First-principles data

Ta₂NbSe₆H₃ [Cm] was studied in rVV10, where its mean atomic volume equals 17.5 Å³ per atom.

Ag₂Te₃ [Immm] was studied in r²SCAN, where its mean atomic volume equals 28.8 Å³ per atom.

Within SevenNet-0 (machine-learned potential), HfTi₂Si₃ [C2] is found to have a mean atomic volume of 15.7 Å³ per atom.

Within r2SCAN+SOC, TiIn₂ [Cmmm] is found to have a mean atomic volume of 20.2 Å³ per atom.

ZrPdAg [I4mm] was studied in MACE-MPA-0 (machine-learned potential), where its mean atomic volume equals 18.5 Å³ per atom.

ZrPtGe [Pnma] was studied in MACE-MPA-0 (machine-learned potential), where its mean atomic volume equals 17.4 Å³ per atom. In the lab, it shows a volume of 16.91 Å³/atom (295 K, diffraction).

Zr4MoGe3 [I4/mcm] was studied in r2SCAN+rVV10, where its mean atomic volume equals 18.3 Å³ per atom.

Ir3Ni [Pmmm] was studied in r²SCAN, where its mean atomic volume equals 13.4 Å³ per atom.

Within r²SCAN, Hf5ZrFeSn2 [Amm2] is found to have a mean atomic volume of 20.7 Å³ per atom.

Sb₃AsSe₈ [Cm] was studied in rev-vdW-DF2, where its mean atomic volume equals 26.4 Å³ per atom.

ordered Sn₀.₇₅Ge₀.₂₅SSe [Pm] was studied in rVV10, where its mean atomic volume equals 24.5 Å³ per atom.

La₃AgO₆ [P2/m] was studied in GGA-PBEsol, where its mean atomic volume equals 15.1 Å³ per atom.